Simulation summary

SCC-DFTB (tight binding) run on hexagonal diamond Si (P63/mmc) finished: volume = 20.4 Å³/atom; vs experiment: Si (Fd-3m): volume 20.02 Å³/atom (diffraction)
DFT-PBE run on Rh1 Ru3 (P-6m2, #187) finished: volume = 13.9 Å³/atom
PBE+D3(BJ) run on 2H-SnS2 (P-3m1), +1% biaxial strain in the (0001) plane, other dimensions held finished: lowest optical phonon at the zone centre (negative if imaginary) = 196.8 cm⁻¹
DFT-PBEsol run on As1 Nb1 (P63/mmc, #194) finished: resistivity times mean free path, ρλ (mean over directions) = 25.61 10⁻¹⁶ Ω m², resistivity times mean free path, ρλ (in the basal plane) = 26.21 10⁻¹⁶ Ω m², resistivity times mean free path, ρλ (along c) = 24.49 10⁻¹⁶ Ω m², Poisson's ratio (Hill average) = 0.326, longitudinal speed of sound in a polycrystal = 5.558 km/s, transverse speed of sound in a polycrystal = 2.827 km/s